Simulation summary

tetragonal AuTa (space group No. 123) (on the lattice of TaPt) was studied in HSE06 (remark: without LO-TO splitting), where its highest Γ-point phonon frequency equals 180 cm^-1.
Within HISS+SOC, trigonal ThCu2Sb2 (space group No. 164) is found to have a DOS within ~0.2 eV of EF of 0.059 states/eV per atom.
VWNbRu (space group F-43m) was studied in PET-OMAD-S (machine-learned potential), where its atomic volume equals 14.8 Å³/atom.
hexagonal PtScP (space group No. 187) was studied in HSE06, where its calculated band gap equals 0.00 eV.
tetragonal Al2MgSe4 (space group No. 82) was studied in PBEsol, where its lowest zone-centre optic mode frequency (negative when imaginary) equals 78.81 cm^-1, its average electronic part of the relative permittivity equals 5.703, its static refractive index n(0) averaged over directions equals 2.388 and its birefringence (ne − no) equals 0.037.
Within r2SCAN, tetragonal CdCu2GeTe4 (space group No. 121) (-0.8% uniaxial strain along [001]) is found to have a calculated minimum direct band gap of 0.165 eV.
NaCl-type NaBr was studied in r2SCAN, where its mean phonon thermal conductivity κph at a temperature of 300 K equals 3.281 W/m-K and its average κL at 300 K (isotopically pure) equals 3.303 W/m-K. Experiment gives NaBr (Fm-3m) a thermal conductivity of 2.5 W/(m K) (273 K, sample pressed at 8000 atm).
tetragonal AlCs2F5 (space group No. 123) was studied in r2SCAN, where its atomic volume equals 20.8 Å³/atom. As measured, AlCs2F5 (Pmn21) has a volume of 19.29 Å³/atom (295 K, diffraction).
Within r2SCAN, monoclinic Ga2AuPt3Mg4 (space group No. 5) is found to have an average nearest-neighbor distance around Pt (CN = 10) of 2.748 angstrom and an average nearest-neighbor distance around Au (CN = 10) of 2.799 angstrom.
Within r2SCAN, tetragonal ordered Cd0.5Hg0.5S (space group No. 122) (+0.5% biaxial strain in the (100) plane) (remark: without LO-TO splitting) is found to have a highest Γ-point phonon frequency of 281 cm^-1.
Within PBEsol, orthorhombic AgTiB (space group No. 63) (-1.2% biaxial strain in the (100) plane) (remark: doubtful) is found to have a strain energy of 2.802 meV/atom.
Within r2SCAN-L, rhombohedral ordered Ge0.3Si0.7 (space group No. 160) (-0.75% biaxial strain in the (0001) plane) is found to have an atomic volume of 20.5 Å³/atom.
orthorhombic Ag2AsS3 (space group No. 44) was studied in optB88-vdW, where its atomic volume equals 22.9 Å³/atom.
tetragonal AlNi4Co2Ge5 (space group No. 139) was studied in PBEsol, where its atomic volume equals 12.1 Å³/atom.
Within r2SCAN, wurtzite CdTe (space group P63mc) (+1.5% biaxial strain in the (11-20) plane, other dimensions held) is found to have a mean nearest-neighbor separation of 2.864 angstrom, a shortest Cd–neighbor distance in the first coordination shell of 2.864 angstrom and a maximum distance from Cd to its first-shell neighbors of 2.877 angstrom.
Within LDA, trigonal ZrCu2P2 (space group No. 164) is found to have an atomic volume of 14.6 Å³/atom.
Within MACE-MPA-0+D3(BJ) (machine-learned potential), monoclinic ordered Zr0.5Ti0.5Te2Br2 (space group No. 5) (remark: without LO-TO splitting) is found to have a highest Γ-point phonon frequency of 223 cm^-1.
orthorhombic ZrSbSe (space group No. 71) was studied in MACE-MPA-0 (machine-learned potential), where its heat of formation equals -0.92 eV/atom.
Within r2SCAN, Ta6Zn2GaAl3 (space group C2) is found to have a DOS within ~0.4 eV of EF of 0.372 states/eV per atom, a highest zone-center phonon frequency of the computed cell of 382.6 cm^-1 and a formation energy referenced to the Amm2 phases of Ta2ZnAl and Ta2GaAl of -12.19 meV/atom.
Within DD-RSH-CAM, ReO3-type ZrCaF6 (+1.6% biaxial strain in the (001) plane) is found to have a calculated band gap of 14.32 eV.
Within r2SCAN, cubic RhZrLiSi (space group No. 216) is found to have a conduction-band effective mass of 0.45 m0.
monoclinic ordered Cs0.5K1.5AgAs (space group No. 6) was studied in r2SCAN, where its average electronic part of the relative permittivity equals 6.192 and its static refractive index n(0) averaged over directions equals 2.489.
hexagonal BaO (space group No. 186) was studied in DD-RSH-CAM, where its calculated band gap equals 4.90 eV. In experiments on BaO (Fm-3m), the band gap is 4.2 eV (single crystal).
Within revTPSS, cubic ordered Ti0.5Hf0.5Cr2 (space group No. 216) is found to have a heat of formation of -0.07 eV/atom.
Within PBEsol, orthorhombic HgCs2ClBr3 (space group No. 71) (-1% biaxial strain in the (100) plane) (remark: without LO-TO splitting) is found to have a highest Γ-point phonon frequency of 179 cm^-1.
Within PBEsol, orthorhombic ordered Ta0.25Nb0.75VAl (space group No. 25) (+1% biaxial strain in the (001) plane) is found to have a DOS within ~0.4 eV of EF of 0.891 states/eV per atom, a strain energy of 2.746 meV/atom and an average in-plane stress (tensile positive) of 2.786 GPa.
tetragonal PtAg (space group No. 129) was studied in HSE06, where its DOS within ~0.2 eV of EF equals 0.363 states/eV per atom.
Within r2SCAN, rocksalt InP is found to have a DOS within ~0.2 eV of EF of 0.504 states/eV per atom and a mean Fermi velocity ⟨vF⟩ of 7.079 10⁵ m/s.
orthorhombic NiPtIrHf (space group No. 47) was studied in r2SCAN+rVV10, where its degree of spin polarisation around EF equals -54.49 % and its largest atomic spin magnetic moment equals 0.514 μ_B.
tetragonal Sr2Ba2P2O (space group No. 139) was studied in HSE06, where its a-axis length equals 4.864 angstrom, its lattice constant c equals 16.77 angstrom, its density equals 4.418 g/cm³, its mean nearest-neighbor separation equals 2.808 angstrom, its shortest Sr–neighbor distance in the first coordination shell equals 2.432 angstrom and its maximum distance from Sr to its first-shell neighbors equals 2.432 angstrom.
Within PET-OMAD-S (machine-learned potential), orthorhombic PdTa5 (space group No. 65) is found to have an atomic volume of 17.1 Å³/atom.
In6NP4As (space group P3m1) (at 0.5 GPa) was studied in r2SCAN50, where its calculated minimum direct band gap equals 1.972 eV.